1. graphite (C) (space group P63/mmc, No. 194): rev-vdW-DF2 shear modulus (VRH average) 114.3 GPa, modulus of elasticity (Hill average) 277.1 GPa, stiffness matrix element C11 1059 GPa, stiffness matrix element C12 192.4 GPa, stiffness matrix element C13 -5.03 GPa, stiffness matrix element C33 43.31 GPa [experimental value: shear modulus 9.7 GPa (graphite, polycrystal, 298 K, isotropic graphite, extrapolated to zero porosity), Young's modulus 1000 GPa (graphite, single crystal, whisker, tensile modulus along whisker axis), C11 1060 GPa (graphite, single crystal, 293 K), C12 180 GPa (graphite (hexagonal), single crystal), C13 15 GPa (graphite, velocity of sound), C33 36.5 GPa (graphite, velocity of sound)]
2. 3C-CSi, +1% biaxial strain parallel to (110): PBEsol hole conductivity effective mass (directional harmonic mean) 0.493 m_e, shear modulus (VRH average) 183.8 GPa, modulus of elasticity (Hill average) 425.7 GPa, E_strained − E_unstrained 3.402 meV per atom, mean biaxial stress (tension positive) 5.449 GPa [experimental value: unstrained CSi (3C, F-43m): hole mass 0.45 m_e; unstrained CSi (zinc blende (3C, beta), F-43m): shear modulus 192 GPa (quoted earlier experiment); unstrained CSi (β, F-43m): Young's modulus 410 GPa (whisker)]